Calculated properties

Measurements on MnTe (P63/mmc) find a volume of 24.89 Å³/atom (diffraction).
Task: estimate the PBE result for NiAs-type MnTe (remark: not the ground state).
Answer: average volume per atom 22.8 Å^3/atom